Formula & Symmetry & experiment & Theory & Remark & Heat of formation [eV atom⁻¹] \\
\hline
half-Heusler ZrNiSn & F-43m & - & RPBE & - & -0.66 \\
Hg$_{3}$AsS$_{4}$Cl & P6$_{3}$mc & - & HSE06 & - & -0.32 \\
hydroxyl topaz (Al$_{2}$SiO$_{4}$(OH)$_{2}$) & Pnma & - & r²SCAN+rVV10 & - & -2.67 \\
chalcopyrite CuGaS$_{2}$ & - & - & vdW-DF3-opt2 & - & -0.62 \\
ErPdSb & F$\bar{4}$3m & - & RPBE & - & -1.08 \\
Fe2P-type Pt2Ge & P-62m & - & r²SCAN+D3 & - & -0.37 \\
Cr7C3 & Pnma & formation enthalpy = -149.2 kJ/mol (298 K, adiabatic oxygen combustion calorimetry) & GGA-PBE & - & -0.11 \\
θ-CuAl$_{2}$ & I4/mcm & formation enthalpy = -9.75 kcal/mol (298 K) & LDA & - & -0.19 \\
Ta$_{2}$NiS$_{5}$ & Cmcm & - & HSE06, corrected for spin-orbit coupling & - & -1.05 \\
BaAl$_{4}$Se$_{7}$ & Pc & - & BEEF-vdW & - & -1.12 \\
skutterudite IrAs$_{3}$ & - & - & PBE0 & - & -0.59 \\
mullite-type Bi$_{2}$Ga$_{4}$O$_{9}$ & - & - & r²SCAN & - & -1.84 \\
cubic Laves phase YRh$_{2}$ & - & formation enthalpy = -196.2 kJ/mol (powder, direct synthesis calorimetry at 1473 K) & BEEF-vdW & - & -0.74 \\
D022 TaAl$_{3}$ & - & formation enthalpy = -95.3 kJ/mol (298 K, Knudsen effusion mass spectrometry) & PET-MAD (a learned potential that was trained on r²SCAN), at its own relaxed structure and not DFT's & - & -0.38 \\
cubic Ag$_{2}$WO$_{4}$ & - & Ag2WO4 (phase not stated): formation enthalpy = -221.2 kcal/mol, or -1.37 eV/atom (298 K) & PBE0 & - & -1.27 \\
MnSiO$_{3}$ & P2$_{1}$/c & MnSiO3 (P-1): formation enthalpy = -301.3 kcal/mol (298 K) & revPBE+D3 & D3 may have made this false & -2.23 \\
Hf$_{5}$Sn$_{3}$ & P6$_{3}$/mcm & - & PBE+D3 & - & -0.43 \\
TiBr$_{4}$ & Pa$\bar{3}$ & formation enthalpy = -619.7 kJ/mol (298 K) & PBE0 & - & -1.37 \\
body-centered orthorhombic BeH$_{2}$ & - & BeH2 (phase not stated): formation enthalpy = -19 kJ/mol (298 K) & PET-OMATPES (a learned potential that was trained on r²SCAN), at its own relaxed structure and not DFT's & - & -0.10 \\
AuGa$_{2}$ & Fm$\bar{3}$m & - & revPBE+D3 & - & -0.18 \\
CdO & Fm$\bar{3}$m & formation enthalpy = -258.4 kJ/mol, or -1.339 eV/atom (298 K, Kubaschewski thermochemical tables) & optB86b-vdW & - & -1.18 \\
Na$_{2}$Ti$_{6}$O$_{13}$ & C2/m & formation enthalpy = -6320 kJ/mol (powder, 298.15 K, hydrofluoric acid solution calorimetry) & r²SCAN+D3 & - & -3.17 \\
AgBiP$_{2}$S$_{6}$ & P$\bar{1}$ & - & optB86b-vdW & - & -0.30 \\
Ca$_{10}$Ge$_{16}$B$_{6}$O$_{51}$ & Pba2 & - & revPBE & - & -2.05 \\
α-BeSO$_{4}$ & - & formation enthalpy = -286 kcal/mol (298 K) & r²SCAN & - & -1.98 \\
A-type Pr2O3 & P-3m1 & formation enthalpy = -1823.4 kJ/mol (hexagonal, 298 K) & SCAN & - & -3.61 \\
tetragonal EuVO$_{4}$ & I4$_{1}$/amd & - & r²SCAN & - & -2.98 \\
BaV2O5(SeO3) & Pnma & - & B3LYP & - & -2.33 \\
szomolnokite (FeSO$_{4}$·H$_{2}$O) & - & formation enthalpy = -1.432 eV/atom (298.15 K, compiled experimental value) & rev-vdW-DF2 & - & -1.22 \\
Heusler Ni$_{2}$VGa & - & - & AM05 & - & -0.33 \\
corundum-type Ti$_{2}$O$_{3}$ & - & formation enthalpy = -1520.9 kJ/mol (β, 298 K) & r²SCAN+U & - & -3.13 \\
modified-fluorite RuO$_{2}$ & - & RuO2 (P42/mnm): formation enthalpy = -305.1 kJ/mol (298 K, Kubaschewski thermochemical tables) & RPBE & - & -0.75 \\